monoclinic Ca2Zr3O8 (Pm) / an optimally tuned hybrid (PBE-based) / tuned amount of Fock exchange in the short range 25.6 % / mean-square spread of the Wannier orbital chosen for optimal tuning 1.11 Å²
orthorhombic Ba2LaCu3O7 (LaBCO) (Pmmm) / DFT-r2SCAN / largest site-resolved magnetic moment 0.43 μ_B / μ_0M_s 0.00 T / absolute value of the spin polarization at E_F 0.0 % / lowest energy among non-FM spin configurations, referenced to FM -28 meV per magnetic atom
monoclinic NaClO2 (C2/c) / DFT-PBE / calculated energy band gap 2.42 eV
trigonal CsAg3S2 (P-3m1) / DFT-r2SCAN / mean atomic volume 31.4 Å³ per atom; vs experiment: CsAg3S2 (C2/m): volume = 24.09 Å³/atom (diffraction)